DFT results

AgCuZn2 [I-4m2] / BEEF-vdW (remark: doubtful) / ω$_p$ ∥ c: 7.067 eV
WCaBa$_2$O$_6$ [No. 12], +1% uniaxial strain along [001] / DFT-HSE06 / theoretical band gap: 4.34 eV [observed: unstrained WCaBa2O6 (I4/m): band gap = 3.6 eV (powder, diffuse reflectance)]
BiTeF [No. 186] / DFT-PBEsol / lowest Γ-point phonon frequency excluding acoustic modes (imaginary reported as negative): 11.73 cm-1 / relative permittivity ε$_r$ (electronic contribution, averaged over directions): 9.522 / long-wavelength index of refraction (isotropic average): 3.086
MnScAgCl$_6$ [No. 149], on the lattice of KScMnCl6 / MACE-MPA-0 (machine-learned potential) (remark: doubtful: it relaxed to a cell whose proportions differ from the given one's by over 8%; without LO-TO splitting) / top zone-centre optical mode: 240 cm-1
Zn$_2$WTi$_3$ [No. 123] / DFT-HSE06 / average volume per atom: 15.8 Å³/atom
ordered ZnS$_{0.25}$Se$_{0.5}$Te$_{0.25}$ [No. 121] / WC / theoretical band gap: 1.19 eV
TaBi$_2$NaO$_6$ [No. 146], +3% biaxial strain in the (10-10) plane, other dimensions held / DFT-PBEsol / strain energy per atom: 10.54 meV atom⁻¹ / average of the two in-plane principal stresses (tension taken as positive): 3.591 GPa
CuSiAsO [No. 160] / SevenNet-0 (machine-learned potential) (remark: without LO-TO splitting) / top zone-centre optical mode: 730 cm-1
Au$_2$Ba [No. 191] / DFT-HSE06 (remark: doubtful) / density of states within about 0.2 eV of the Fermi energy: 0.304 states/eV per atom / average band velocity magnitude at E$_F$: 7.187 10⁵ m/s
PtRu$_2$Sc$_3$ [No. 65], on the lattice of Sc3Ru2Ni / DFT-r2SCAN / average nearest-neighbor distance: 2.724 Å / average Pt-site bond length (8 nearest neighbors): 2.776 Å
In$_3$Hf [No. 69] / DFT-HSE06 / density of states within about 0.4 eV of the Fermi energy: 0.286 states/eV per atom
Ca$_3$Sr$_2$Rb [No. 123] / PET-MAD-S 1.6 (machine-learned potential) / Voigt–Reuss–Hill shear modulus: 6.67 GPa / E$_{Hill}$: 16.29 GPa / elastic modulus C$_{11}$: 23.11 GPa / elastic modulus C$_{12}$: -0.43 GPa / elastic modulus C$_{13}$: 6.68 GPa / elastic modulus C$_{33}$: 15.88 GPa
ScBiO3 [Cc], +1.5% biaxial strain in the (001) plane / PBE0 / theoretical min. direct gap: 4.998 eV / strain energy per atom: 3.128 meV atom⁻¹ / average of the two in-plane principal stresses (tension taken as positive): 2.393 GPa
AuBO$_2$ [No. 9] / DFT-HSE06 / theoretical min. direct gap: 2.412 eV
ordered Ba$_2$CuSb$_{1.5}$P$_{0.5}$ [No. 8] / DFT-PBEsol / ΔH$_f$: -0.77 eV per atom
InAl5P3Sb3 [P3m1] / DFT-PBEsol / incompressibility: 61 GPa
ordered AlP$_{0.4}$As$_{0.2}$Sb$_{0.4}$ [No. 119] / GW (G0W0@r2SCAN) / theoretical min. direct gap: 1.635 eV
Zn$_5$Cd$_2$S$_7$ [No. 160] / DFT-PBEsol / static k value: 9.3
Pd$_3$Se$_2$ [No. 155], at 7.5 GPa / DFT-PBEsol (remark: without LO-TO splitting) / top zone-centre optical mode: 254 cm-1
In$_6$PAs$_2$Sb$_3$ [No. 156] / HISS+SOC / theoretical min. direct gap: 0.174 eV
AlGaHgTe$_3$Se [No. 1] / DFT-PBEsol (remark: doubtful) / static k value: 14.3
ordered Rb$_{0.75}$Na$_{0.25}$I [No. 65] / PET-OMat-S (machine-learned potential) / ΔH$_f$: -1.53 eV per atom
Sb$_2$Ti$_4$O$_{11}$ [No. 12] / DFT-r2SCAN / average volume per atom: 12.1 Å³/atom
AgIr$_3$Sr$_2$ [No. 166] / SG4 / average volume per atom: 19.3 Å³/atom
BN [No. 187], -4.5% uniaxial strain along [1-100] / r2SCAN+rVV10 / average volume per atom: 8.5 Å³/atom [observed: unstrained BN (F-43m): volume = 5.91 Å³/atom (diffraction)]
LaTi2GaC [P4/mmm] / SCAN+rVV10 / DOS spin polarization near E$_F$: 27.40 % / maximum local spin moment: 0.583 Bohr magnetons
Hf2V3Co [R-3m] / HSEsol / elastic modulus C$_{33}$: 278.6 GPa / elastic modulus C$_{44}$: 92.29 GPa / Poisson's ratio (Voigt–Reuss–Hill average): 0.330 / aggregate compressional wave velocity V$_P$: 5.258 km/s / transverse sound velocity v$_t$ of the polycrystalline aggregate: 2.651 km/s / Debye temperature from elastic constants: 359.1 K
Sn$_3$Ge$_2$Pb$_7$ [No. 8] / DFT (LDA) / theoretical band gap: 0.00 eV
Al$_3$Cu$_2$Pt [No. 65] / DFT-PBEsol / aggregate compressional wave velocity V$_P$: 5.238 km/s / transverse sound velocity v$_t$ of the polycrystalline aggregate: 2.563 km/s / Debye temperature from elastic constants: 360.8 K
ScMg$_4$Sr [No. 216], +2.4% uniaxial strain along [110], other dimensions held / DFT-r2SCAN / density of states within about 0.2 eV of the Fermi energy: 0.759 states/eV per atom / strain energy per atom: 3.415 meV atom⁻¹ / σ (uniaxial, tension positive): 1.562 GPa
Ge2Si3 [Imma] / DFT-r2SCAN / Voigt–Reuss–Hill shear modulus: 64.36 GPa / E$_{Hill}$: 154.3 GPa / Poisson's ratio (Voigt–Reuss–Hill average): 0.198 / Vickers hardness H$_V$ from an empirical formula: 9.718 GPa / aggregate compressional wave velocity V$_P$: 6.876 km/s
NiPtRhW [No. 119] / r2SCAN+rVV10 / theoretical band gap: 0.00 eV